Computed values

Formula & Space group & Case & Functional & Remark & ΔE_f [eV/atom] & measured \\
\hline
SrGa2As2 & R-3m, rhombohedral & - & DFT (PBEsol) & - & -0.63 & - \\
Sr3Mg2Bi4 & C2/m, monoclinic & - & TPSS & doubtful: it includes the strain energy of another functional's geometry & -0.74 & - \\
Ti6GaSi & P-6m2 & - & PET-OMAD-S (machine-learned potential) & - & -0.43 & - \\
WTaCo8Al2 & P3m1, trigonal & - & DFT (PBEsol) & - & -0.19 & - \\
MgY3Sn2 & P4/mmm & - & PET-MAD-S 1.6 (machine-learned potential) & - & -0.55 & - \\
Li3AsO4 & P-43n, cubic & - & WC & doubtful: it includes the strain energy of another functional's geometry & -1.77 & Li3AsO4 (Pmn21): formation enthalpy -1702 kJ/mol (298 K, Barin's thermochemical tables) \\
Ta6Pt7 & R-3m, rhombohedral & - & r2SCAN meta-GGA & - & -0.47 & - \\
MnSe5F & P1, triclinic & - & HSE06 hybrid DFT & doubtful: it includes the strain energy of another functional's geometry & -0.52 & - \\
In5GaAs4Sb2 & Pmm2, orthorhombic & - & PET-MAD-S 1.6 (machine-learned potential) & - & -0.31 & - \\
ordered W0.75Mo0.25Se2 & P-6m2, hexagonal & - & r2SCAN+rVV10 & doubtful: it includes the strain energy of another functional's geometry & -0.64 & - \\
Sr2AgBi & P4/mmm, tetragonal & initial structure: P4/mmm, variant 2 & HSE06 hybrid DFT & doubtful: it includes the strain energy of another functional's geometry & -0.64 & - \\
GdLa2O4Cl & P4/mmm, tetragonal & - & SOGGA & - & -3.28 & - \\
SnGe5SeTe5 & Cm & - & r2SCAN meta-GGA & - & -0.09 & - \\
CsRbSn2O3 & R-3m, rhombohedral & - & MACE-MPA-0 (machine-learned potential) & - & -1.55 & - \\
Ca2HgO3 & P-3m1, trigonal & - & HSE06 hybrid DFT & - & -2.07 & - \\
ZrSeS & P-4m2, tetragonal & - & MS-B86bl & doubtful: it includes the strain energy of another functional's geometry & -1.44 & - \\
Cu3NiTe4 & P-43m & - & DFT (PBEsol) & - & -0.02 & - \\
Ta8Ni3Pt & I4/m, tetragonal & - & PET-OMat-S (machine-learned potential) & - & -0.28 & - \\
CoAl & P213, cubic & - & DFT-LDA & - & -0.46 & CoAl (Pm-3m): formation enthalpy -110 kJ/mol \\
PdIn2Br4Cl2 & I4/mmm & - & rSCAN & doubtful: it includes the strain energy of another functional's geometry & -0.69 & - \\
Cs3RbOI2 & Immm, orthorhombic & - & AM05 & - & -1.63 & - \\
Co4Ni3Ir & P2/m, monoclinic & - & SCAN+rVV10 & doubtful: it includes the strain energy of another functional's geometry & -0.01 & - \\
Ba2Mg2Sb2O & I4/mmm, tetragonal & - & revTPSS & doubtful: it includes the strain energy of another functional's geometry & -1.38 & - \\
In2AlAs3 & I4/mmm, tetragonal & - & r2SCAN meta-GGA & - & -0.16 & - \\